K3CuC4N4 (R3c), neutral Cu vacancy, 48-atom cell by DD-r2SCANH → calculated widest gap near the Fermi level 3.304 eV, calculated gap between filled and empty levels 3.266 eV, net spin moment of the cell 1 μB, largest spin moment on one atom 0.795 μB
ordered Hg0.375Zn0.625S (Pm) by HSE06 → calculated widest gap near the Fermi level 1.813 eV, calculated gap between filled and empty levels 1.813 eV
MgCd2Zn3O6 (Pm), neutral zinc on the cadmium site (ZnCd) (site 1 of 2), 24-atom cell by r²SCAN → calculated widest gap near the Fermi level 0.923 eV, calculated gap between filled and empty levels 0.923 eV
delafossite silver indium oxide (R-3m) by HSE06 → calculated widest gap near the Fermi level 1.638 eV, calculated gap between filled and empty levels 1.638 eV [experiment: band gap = 2.1 eV (3-layer polytype, powder, diffuse reflectance)]
SrMnTeO6 (P312) by GW (G₀W₀@r2SCAN) → calculated widest gap near the Fermi level 4.147 eV, calculated gap between filled and empty levels 4.147 eV
wurtzite BP (P63mc), Sb substituting for B, 1 in 36 by PBEsol → calculated widest gap near the Fermi level 0.612 eV, calculated gap between filled and empty levels 0.000 eV [experiment: undoped BP (F-43m): band gap = 2.0 eV (298 K)]
Mo4S2Se5Te (Pm), neutral tellurium on the molybdenum site (TeMo) (next to 2 S, 3 Se and 1 Te), 24-atom cell by HSE06+D3(BJ) → calculated widest gap near the Fermi level 0.438 eV, calculated gap between filled and empty levels 0.438 eV
GaPSe4 (P-42c), Cl substituting for Se, 1 in 32 by LDA (remark: doubtful) → calculated widest gap near the Fermi level 0.656 eV